{"formula": "cubic La2CuTiO6", "sg": "Fm-3m", "xc": "DFT-PBEsol", "volume [Å³/atom]": 11.8}
{"formula": "cubic ordered CdTe0.75Se0.25", "sg": "P-43m", "case": "(111) biaxial strain, ε = +0.5%", "xc": "DFT-PBE", "volume [Å³/atom]": 34.8}
{"formula": "monoclinic GeSi2N4", "sg": "Pm", "xc": "PET-MAD-S 1.6 (machine-learned potential)", "volume [Å³/atom]": 11.0}
{"formula": "hexagonal LuFe6Ge3Si3", "sg": "P-6m2", "case": "uniaxial strain ε = +2.4% along [0001]", "xc": "DFT-PBEsol", "volume [Å³/atom]": 12.9}
{"formula": "Ag3Cu2Cl5", "sg": "C2/m", "case": "-3% biaxial strain in the (010) plane", "xc": "SevenNet-l3i5 (machine-learned potential)", "volume [Å³/atom]": 23.2}
{"formula": "monoclinic MnFe3B4", "sg": "Pm", "xc": "DFT-PBEsol", "volume [Å³/atom]": 7.9}
{"formula": "trigonal Sn3CGe2", "sg": "P3m1", "xc": "PET-OMat-S (machine-learned potential)", "volume [Å³/atom]": 25.3}
{"formula": "cubic PtGe", "sg": "F-43m", "case": "at 4 GPa", "xc": "PW91", "volume [Å³/atom]": 21.7, "measured": "PtGe (Pnma) at ambient pressure: volume = 16.08 Å³/atom (diffraction)"}
{"formula": "Pt2Pd2SiGe3", "sg": "Pm", "xc": "DFT-PBE", "volume [Å³/atom]": 16.4}
{"formula": "tetragonal Sr5Ni2BiO10", "sg": "I4/mmm", "xc": "PBE+U", "volume [Å³/atom]": 14.4}
{"formula": "hexagonal WReS4", "sg": "P-6m2", "xc": "PBE+D3(BJ)", "volume [Å³/atom]": 17.1}
{"formula": "Al2SeS", "sg": "P-6m2", "case": "-1.6% biaxial strain in the (0001) plane", "xc": "PET-OMat-S+D3(BJ) (machine-learned potential)", "volume [Å³/atom]": 22.3}
{"formula": "rhombohedral CuAlTi2O6", "sg": "R3", "case": "(0001) biaxial strain, ε = -2.25%", "xc": "PET-MAD-S 1.6 (machine-learned potential)", "volume [Å³/atom]": 9.5}
{"formula": "CuZnS2", "sg": "C2/m", "xc": "DFT-PBEsol", "volume [Å³/atom]": 16.1}
{"formula": "monoclinic Pt3PdSi4", "sg": "Pm", "case": "(001) biaxial strain, ε = -0.8%", "xc": "DFT-PBE", "volume [Å³/atom]": 15.2}
{"formula": "rhombohedral La2ScFeO6", "sg": "R-3", "case": "at 10 GPa", "xc": "DFT-PBEsol", "volume [Å³/atom]": 11.3}
{"formula": "stishovite (SiO2)", "sg": "P42/mnm", "case": "at 9 GPa", "xc": "DFT-PBEsol", "volume [Å³/atom]": 7.7, "measured": "SiO2 (P42/mnm) at ambient pressure: volume = 7.77 Å³/atom (diffraction)"}
{"formula": "trigonal ordered WS0.25Se1.75", "sg": "P3m1", "case": "(0001) biaxial strain, ε = +2.4%", "xc": "PBE+D3(BJ)", "volume [Å³/atom]": 20.3}
{"formula": "Na5LiF6", "sg": "C2/m", "case": "-1% uniaxial strain along [100]", "xc": "DFT-PBEsol", "volume [Å³/atom]": 11.7}
{"formula": "C", "sg": "Ia-3", "case": "+2.4% biaxial strain in the (110) plane", "xc": "DFT-PBEsol", "volume [Å³/atom]": 5.8, "measured": "unstrained C (Fd-3m): volume = 5.67 Å³/atom (293 K, diffraction)"}
{"formula": "trigonal ordered AlTe0.25Se0.25S0.5", "sg": "P3m1", "xc": "PBE+D3(BJ)", "volume [Å³/atom]": 24.2}
{"formula": "trigonal Ni2CuSn", "sg": "P3m1", "xc": "MACE-MPA-0 (machine-learned potential)", "volume [Å³/atom]": 13.4, "measured": "Ni2CuSn (Fm-3m): volume = 13.05 Å³/atom (diffraction)"}
{"formula": "4H-SiC", "case": "at 2 GPa", "xc": "GFN1-xTB (tight binding)", "volume [Å³/atom]": 11.2, "measured": "SiC (51-layer polytype, R3m) at ambient pressure: volume = 10.34 Å³/atom (diffraction)"}
{"formula": "trigonal CuZn3O4", "sg": "P3m1", "xc": "DFT-PBE", "volume [Å³/atom]": 12.3}